Calculated properties

## NaNi2Pt4Au3 (R-3m)
DFT (r2SCAN) results
cell volume per atom: 15.4 A^3/atom

## AlAs (Pbam, No. 55)
DFT (r2SCAN) results
cell volume per atom: 23.3 A^3/atom
observed: AlAs (F-43m): volume = 22.67 Å³/atom (diffraction)

## Cu2HgSnTe2Se2 (C2, No. 5)
r2SCAN+rVV10 results
cell volume per atom: 26.9 A^3/atom

## Tm2TeO6 (P321)
DFT (r2SCAN) results
cell volume per atom: 13.1 A^3/atom

## Li19Ga8C48 (P3m1, No. 156)
r2SCAN+rVV10 results
cell volume per atom: 10.2 A^3/atom

## BaAc2GeSe2 (Pmmn, No. 59)
r2SCAN+rVV10 results
cell volume per atom: 34.2 A^3/atom

## Mn7(As3O6)2(OH)8 (R-3)
r2SCAN+U+rVV10 results
cell volume per atom: 13.3 A^3/atom

## TiCuAuIn (F-43m), no spin
hybrid DFT (HSE06) results
cell volume per atom: 16.6 A^3/atom

## TiW2Sn (P4/nmm, No. 129)
DFT (r2SCAN) results
cell volume per atom: 18.8 A^3/atom

## TiW2B4 (Immm, No. 71)
DFT (r2SCAN) results
cell volume per atom: 9.5 A^3/atom

## LaPd3Si (Imma, No. 74)
DFT (r2SCAN) results
cell volume per atom: 19.6 A^3/atom

## Sr18Co12O35 (P1, No. 1)
r2SCAN+U results
cell volume per atom: 13.9 A^3/atom

## RbCu16Hg7Ge7PS32 (P-42m, No. 111)
r2SCANh results
cell volume per atom: 20.0 A^3/atom

## ZnGeF6 (R-3, No. 148)
DFT (r2SCAN) results
cell volume per atom: 11.8 A^3/atom

## DyPaO4 (Fd-3m, No. 227)
DFT (r2SCAN) results
cell volume per atom: 12.9 A^3/atom

## Pb8Tb18CoI18 (P-3m1, No. 164)
r2SCAN+rVV10 results
cell volume per atom: 34.8 A^3/atom

## ScAlO3 perovskite
r2SCAN+rVV10 results
cell volume per atom: 9.2 A^3/atom
observed: volume = 9.30 Å³/atom (293 K, diffraction)

## SiAsSe (Pnna, No. 52)
r2SCAN+rVV10 results
cell volume per atom: 24.6 A^3/atom

## LiC6 (P6/mmm, No. 191)
DFT (r2SCAN) results
cell volume per atom: 8.4 A^3/atom

## Heusler MgNi2In (Fm-3m, No. 225)
DFT (r2SCAN) results
cell volume per atom: 14.3 A^3/atom

## IrSiTe3 (R-3, No. 148)
HSE06+D3 results
cell volume per atom: 24.2 A^3/atom

## Zn3TeO4F4 (P2/m, No. 10)
r2SCAN+rVV10 results
cell volume per atom: 11.3 A^3/atom

## In6Ga7BiP14 (R3, No. 146)
r2SCANh results
cell volume per atom: 23.3 A^3/atom

## skutterudite Sn3Ir2S3 (R-3)
DFT (r2SCAN) results
cell volume per atom: 21.0 A^3/atom

## Cs4PtSn9 (Cmme)
r2SCAN+rVV10 results
cell volume per atom: 43.7 A^3/atom

## PtBe (R-3m)
DFT (r2SCAN) results
cell volume per atom: 12.1 A^3/atom

## RbCu3Ni4(P2O6F)(P2O7)3 (P1, No. 1)
r2SCAN+U results
cell volume per atom: 11.5 A^3/atom

## ordered GaSe0.5S0.5 (R3m, No. 160)
HSE06+D3 results
cell volume per atom: 22.3 A^3/atom

## In2Se3 (R3m, No. 160)
r2SCAN+rVV10 results
cell volume per atom: 27.3 A^3/atom
observed: volume = 27.25 Å³/atom (diffraction)

## Sr26SiO27 (R3m, No. 160)
DFT (r2SCAN) results
cell volume per atom: 17.2 A^3/atom

## Tl4Sr8PdNb11O39F (P4, No. 75)
r2SCANh results
cell volume per atom: 14.5 A^3/atom

## Ca3Zn2As2Se2 (R-3m, No. 166)
r2SCAN+rVV10 results
cell volume per atom: 22.8 A^3/atom